Calculated properties

HfS3 (space group P21/m, monoclinic), sodium at the hafnium position, 1 in 8
functional: HSE06
calculated widest gap near the Fermi level: 0.764 eV
calculated gap between filled and empty levels: 0.595 eV
net spin moment of the cell: 1 μB
largest spin moment on one atom: 0.205 μB
experiment: undoped HfS3 (P21/m): band gap 1.95 eV

YZr2Zn (space group P4mm, tetragonal)
functional: HSE06
calculated band gap: 0.00 eV

Ag5AuSn2 (space group Amm2, orthorhombic)
functional: PBEsol
remark: doubtful: the cell and its end members may not have kept one structure
energy of mixing from Au3Sn and Ag3Sn in the Cmcm structure: -7.757 meV/atom

Sc2RuZn2 (110) surface (space group I4/mmm, tetragonal), 6.8 Å film
functional: PBEsol
surface energy: 1.49 J/m2